Within DFT-HSE06, TaTi3Bi2P2 in P3m1 is found to have a calculated electronic band gap of 0.00 eV.
Cd₄Sb₂Se in I4/mmm was studied in DFT-HSE06, where its volume per atom equals 29.7 Å³ per atom.
Within DFT-PBEsol, CoNi5 in Cmmm is found to have a net spin moment of 0.80 μB per atom.
Within DFT-PBEsol, SrPdBr₆ in R3̄ is found to have an elastic Debye temperature θD of 139.8 K.
Within rSCAN, NbCu2Al in P4/mmm is found to have a volume per atom of 13.8 Å³ per atom.
SrPb2Te3 in P-3m1 was studied in DFT-HSE06, where its volume per atom equals 35.8 Å³ per atom.
MgTaAu₆ in P4/mmm (-1.2% biaxial strain in the (100) plane) was studied in DFT-r2SCAN, where its volume per atom equals 17.5 Å³ per atom.
AlYAg₂ in Fm3̄m was studied in PET-OMAD-S (machine-learned potential), where its bulk modulus B0 equals 87 GPa.
Within DFT-r2SCAN, W₆Cu₇ in R3̄m (+1% uniaxial strain along [1-100]) is found to have an average DOS within approximately ±0.4 eV of the Fermi level of 0.660 states/eV per atom, an energy relative to the unstrained structure of 0.524 meV atom⁻¹ and a tension-positive uniaxial stress of 1.581 GPa.
Co₂AgSb₄ in R3̄m was studied in PET-OMat-S (machine-learned potential), where its bulk modulus B0 equals 86 GPa.
Within MACE-MPA-0 (machine-learned potential), Fe7Ni in Pmmm (-2.25% biaxial strain in the (001) plane, other dimensions held) is found to have an energy relative to the unstrained structure of 17.70 meV atom⁻¹ and an average in-plane stress (tensile positive) of -10.96 GPa.
Mn₂PtPdNi₂ in P4/mmm (at 6 GPa) was studied in DFT (LDA), where its average DOS within approximately ±0.2 eV of the Fermi level equals 1.398 states/eV per atom, its spin polarisation near the Fermi level equals 18.19 %, its maximum local spin moment equals 2.969 μB, its magnetocrystalline anisotropy K per atom (K > 0 for an easy axis) equals 0.272 meV atom⁻¹, its magnetocrystalline anisotropy energy density (positive for an easy axis) equals 3.641 MJ/m³ and its orbital magnetic moment of the most magnetic element equals 0.016 μB.
Within DFT-PBEsol, ordered In₀.₅Ga₀.₅P₀.₂₅Sb₀.₇₅ in P3m1 (-2.4% biaxial strain in the (0001) plane, other dimensions held) is found to have an energy relative to the unstrained structure of 12.97 meV atom⁻¹ and an average in-plane stress (tensile positive) of -2.977 GPa.
iron monoaluminide in Pm3̄m (-2% uniaxial strain along [110]) was studied in SevenNet-l3i5 (machine-learned potential), where its volume per atom equals 11.7 Å³ per atom. As measured, unstrained FeAl (Pm-3m) has a volume of 12.32 Å³/atom (diffraction).
Within DFT-HSE06, La₄PdO₇ in C2/m (-1.5% uniaxial strain along [100]) is found to have a calculated direct gap Eg,dir of 2.451 eV.
Zr₂Zn₃Ga in Fmmm was studied in MACE-MPA-0 (machine-learned potential), where its wavenumber of the lowest-lying optical phonon at the Brillouin zone centre (negative if imaginary) equals -30.10 cm^-1.